{"formula": "tetragonal CuBeSe2", "sg": "I-42d", "xc": "BEEF-vdW", "N(E) within ~0.2 eV of EF [states/eV per atom]": 0.730}
{"formula": "orthorhombic La3FeAl2O9", "sg": "Cmmm", "case": "+1.6% uniaxial strain along [010], other dimensions held", "xc": "PET-OMat-S (machine-learned potential)", "strain energy Es [meV per atom]": 2.682, "applied uniaxial stress (σ > 0 for tension) [GPa]": 4.717}
{"formula": "cubic ScAgZnAl", "sg": "F-43m", "xc": "r2SCAN+rVV10", "ΔEf [eV atom⁻¹]": -0.35}
{"formula": "Pb2Y2ZnW2O12", "sg": "R-3", "xc": "TASK", "harmonic average of the effective mass of holes over crystal directions [m0]": 1.030}
{"formula": "tetragonal Fe2Co2Al3Si", "sg": "P4/mmm", "case": "P4/mmm order with 8% unlike pairs", "xc": "DFT (r2SCAN)", "remark": "doubtful: it includes the strain energy of another functional's geometry", "ΔEf [eV atom⁻¹]": -0.38}
{"formula": "Mg3WPd12", "sg": "P4/mmm", "case": "at 12 GPa", "xc": "r2SCAN+rVV10", "N(E) within ~0.4 eV of EF [states/eV per atom]": 0.658}
{"formula": "orthorhombic Rb2MnBr4", "sg": "Fmmm", "case": "+2% uniaxial strain along [001]", "xc": "SevenNet-l3i5 (machine-learned potential)", "volume [Å³ per atom]": 36.3}
{"formula": "CoPd5", "sg": "R32", "case": "-3% biaxial strain in the (0001) plane, other dimensions held", "xc": "PBEsol+SOC", "calculated bandgap [eV]": 0.00}
{"formula": "trigonal ordered GeS0.5Te1.5", "sg": "P-3m1", "case": "on the lattice of Hf2STe3", "xc": "rev-vdW-DF2", "N(E) within ~0.4 eV of EF [states/eV per atom]": 0.628}
{"formula": "tetragonal Ta4MoSi3", "sg": "I4/mcm", "xc": "DFT (PBEsol)", "N(E) within ~0.4 eV of EF [states/eV per atom]": 0.549}
{"formula": "tetragonal AgCo4", "sg": "I4/m", "xc": "PET-OMat-S (machine-learned potential)", "ΔEf [eV atom⁻¹]": 0.27}
{"formula": "orthorhombic YPb2", "sg": "Cmcm", "experiment": "a = 4.55, b = 16.46, c = 4.45 Å (diffraction, on the paper's own axes)", "xc": "DFT (r2SCAN)", "mass density [g/cc]": 9.766, "⟨dNN⟩ [Å]": 3.190, "a [Å]": 4.518, "b [Å]": 16.88, "length of lattice vector c [Å]": 4.488, "d_avg (Pb site to first-shell neighbours) [Å]": 3.277}
{"formula": "monoclinic Sr2IrInO6", "sg": "C2/m", "case": "+0.75% biaxial strain in the (001) plane", "xc": "MACE-MPA-0 (machine-learned potential)", "strain energy Es [meV per atom]": 0.871, "mean in-plane normal stress in the tension-positive convention [GPa]": 1.364}
{"formula": "trigonal antimony selenide bromide", "sg": "P3m1", "xc": "HSE06+D3", "onset of the high-absorption region (α ≥ 10/μm) [eV]": 2.426, "reflectivity R(λ = 589 nm) [%]": 30.79, "index of refraction n for 589 nm light": 3.454, "extinction coefficient κ (λ = 589 nm)": 0.353, "index of refraction n for 193 nm light": 1.224, "extinction coefficient κ (λ = 193 nm)": 2.326}
{"formula": "trigonal Ba3FeTa2O9", "sg": "P-3m1", "xc": "DFT (PBEsol)", "remark": "without LO-TO splitting", "highest optical phonon frequency at Γ [cm⁻¹]": 778}
{"formula": "rhombohedral NaUO4", "sg": "R-3m", "xc": "DFT (PBEsol)", "remark": "without LO-TO splitting", "highest optical phonon frequency at Γ [cm⁻¹]": 751}